DFT results

HSE06 run on Sr2CaNBi (space group No. 123) finished: theoretical band gap = 0.61 eV
HSE06 run on ZrTi2Pt3Si3 (space group No. 156), under biaxial strain of +2% in the (0001) plane finished: theoretical band gap = 1.60 eV
r2SCAN+D3(BJ) run on WMoS4 (space group No. 187) finished: theoretical band gap = 0.98 eV; vs lab value: WMoS4 (alloy, P63/mmc): band gap 1.4 eV (photoluminescence at ambient conditions)
HSE06+D3(BJ) run on CS2 (space group No. 64), at a pressure of 3 GPa finished: theoretical band gap = 3.16 eV
HSE06 run on Y3Pt2AuIn3 (space group No. 189) finished: theoretical band gap = 0.00 eV
LDA run on Zn2GaGe (space group No. 51) finished: theoretical band gap = 0.00 eV
PBEsol+SOC run on Hf2VPb (space group No. 123) finished: theoretical band gap = 0.00 eV
HSE06 run on La4PdO8 (space group No. 65) finished: theoretical band gap = 2.99 eV
HSE06 run on monoclinic GeAs finished: theoretical band gap = 0.91 eV; vs lab value: band gap 0.8 eV (monoclinic layered, single crystal, 77 K, scanning tunnelling spectroscopy)
HSE06 run on GeC (space group P3m1), at 6 GPa finished: theoretical band gap = 2.75 eV
HSE06 run on CuBS2 (space group I-42d), +2.25% shear strain between [110] and [001] finished: theoretical band gap = 2.76 eV; vs lab value: CuBS2 (I-42d): optical gap 3.61 eV (at an unstated temperature, by diffuse reflectance, on a powder)
rVV10 run on CI3F (space group No. 62), at a pressure of 3 GPa finished: theoretical band gap = 1.40 eV
GW (G₀W₀@r2SCAN) run on ZnSn2O5 (space group C2/c), on the lattice of ZnGe2O5 finished: theoretical band gap = 3.73 eV
HSE03 run on Cu8In3Sn (space group R3m) finished: theoretical band gap = 0.00 eV
MS0 run on Pt2In (space group No. 194), (0001) biaxial strain, ε∥ = +2%, ε⊥ = 0 finished: theoretical band gap = 0.00 eV
HSE06 run on YPt7 (space group No. 225) finished: theoretical band gap = 0.00 eV